First-principles data

Compound & Space group & System & measured & Theory & Remark & Result \\
\hline
Al₂BaGe₂O₈ & P3̄, trigonal & - & - & rigid-ion Morse (force field) & without LO-TO splitting & highest optical phonon frequency at Γ 968 cm^-1 \\
Rh6Al2B & Fm-3m & - & - & DFT-HSE06 & - & calculated band-gap energy 0.0 eV \\
NbZrHf₂N₄ & P3m1, trigonal & - & - & MACE-MPA-0 (machine-learned potential) & - & lowest Γ-point phonon frequency excluding acoustic modes (imaginary reported as negative) 94.97 cm^-1 \\
AlFeLa₂O₆ & I4/m, tetragonal & +3% biaxial strain in (001), no Poisson relaxation & - & DFT-r2SCAN & not the ground state & mean biaxial stress (tension positive) 10.65 GPa \\
ZnSn₂PbS₄ & Cm, monoclinic & (100) in-plane biaxial strain of +3% & - & DFT-r2SCAN & - & lowest Γ-point phonon frequency excluding acoustic modes (imaginary reported as negative) 41.96 cm^-1; relative permittivity εr (electronic contribution, averaged over directions) 8.467; isotropically averaged refractive index n(λ → ∞) 2.910 \\
ZnPtRuY₂ & Imm2, orthorhombic & - & - & PET-OMat-S (machine-learned potential) & - & formation energy from the elements -0.7 eV atom⁻¹ \\
yttrium chromite & R3̄c, rhombohedral & - & - & DFT-r2SCAN & not the ground state & formation energy from the elements -3.1 eV atom⁻¹ \\
GaY₂Si₂ & C2/m, monoclinic & - & - & r2SCAN-L & - & average volume per atom 20 Å3/atom \\
AlScGa₆O₁₂ & R3̄, rhombohedral & - & - & MACE-MPA-0 (machine-learned potential) & - & formation energy from the elements -2.3 eV atom⁻¹ \\
FeCoNiZnN & Pmmm & - & - & RPA@PBEsol & doubtful: it includes the strain energy of another functional's geometry & energy relative to the composition-weighted average of Fe₂NiZnN and Co₂NiZnN in their P4/mmm forms 5.881 meV atom⁻¹ \\
AlCuY & P6̄2m, hexagonal & - & - & OFR2 & - & average volume per atom 19 Å3/atom \\
Ga₂AgAu₂Y & P3̄m1, trigonal & - & - & DFT-PBEsol & - & calculated band-gap energy 0.0 eV \\
ScRhPd2 & P4/mmm & - & - & SevenNet-0 (machine-learned potential) & - & average volume per atom 16 Å3/atom \\
Pd₃Nb & Fmmm, orthorhombic & - & Pd3Nb (I4/mmm): volume = 15.01 Å³/atom (diffraction) & HISS & - & average volume per atom 15 Å3/atom \\
ordered ZnGe₀.₅Si₀.₅N₂ & I4̄, tetragonal & - & - & PBEsol+U & - & relative permittivity εr (electronic contribution, averaged over directions) 5.410; isotropically averaged refractive index n(λ → ∞) 2.326; birefringence (ne − no) -0.001 \\
LiFeF6 & R-3 & - & - & DFT-r2SCAN & doubtful & reciprocal of the direction-averaged inverse hole effective mass 6.593 m₀ \\